MoNi4 (I4/m) by HSE06 => mean atomic volume 11.2 A^3/atom [experiment: volume = 11.66 Å³/atom (diffraction)]
Nb5VSn2 (P-4m2) by GGA-PBEsol => mean atomic volume 17.7 A^3/atom
orthorhombic AgBaAsO4 (Cmcm) by r2SCAN+D3(BJ)-ATM => mean atomic volume 16.7 A^3/atom
cubic Al7Ti (Fm-3m) by PET-OMat-S (machine-learned potential) => mean atomic volume 16.2 A^3/atom
PNO (Cc), +1% biaxial strain in the (001) plane by LDA => mean atomic volume 12.0 A^3/atom
rhombohedral Rh4Pt3Ir (R-3m), at 1.5 GPa by PET-OMat-S (machine-learned potential) => mean atomic volume 14.6 A^3/atom
tetragonal Al3Rh2Mn (P4/mmm) by HSE06 => mean atomic volume 13.7 A^3/atom
trigonal Sn2In7 (P-31m), -0.8% biaxial strain in the (11-20) plane by PET-OMat-S (machine-learned potential) => mean atomic volume 27.7 A^3/atom
Al3In3P4As2 (P3m1) by GGA-PBEsol => mean atomic volume 23.7 A^3/atom
cubic CuPdTiY (F-43m) by SevenNet-0 (machine-learned potential) => mean atomic volume 18.4 A^3/atom
LaFeF6 (Fm-3m) by r²SCAN => mean atomic volume 19.4 A^3/atom
trigonal Sr2NH (P-3m1) by GGA-PBEsol => mean atomic volume 19.0 A^3/atom